DFT results

| Compound | Space group | Case | expt. | Method | Theoretical band gap [eV] |
|---|---|---|---|---|---|
| β-indium monoselenide | - | applied [1$\bar{1}$00]–[11$\bar{2}$0] shear of +3.6% | InSe (P63/mmc): band gap = 1.34 eV (as the energy of the lowest free exciton, at 17 K, by optical absorption, on a single crystal) | GW (G0W0@PBE) | 1.21 |
| In2Al2B3N7 | Imm2 | - | - | DFT (PBEsol) | 1.55 |
| Pb$_{2}$Hg$_{3}$SnS$_{6}$ | #156 | - | - | hybrid DFT (HSE06) | 0.00 |
| MgCd$_{3}$Po$_{4}$ | #215 | - | - | revM11 | 3.95 |